When bismuth trisulfide (Pnma) (+2% uniaxial strain along [010]) is calculated with LDA, the electron band mass is 0.37 m_e. In experiments on Bi2S3 (Pnma), the electron mass is 0.76 m_e (polycrystal, 3.4e+19 carriers per cm³, 295 K).
We ran PET-MAD-S 1.6+D3(BJ) (machine-learned potential) on GaYSb2 (P3m1) and found that its E_form is -0.4 eV/atom.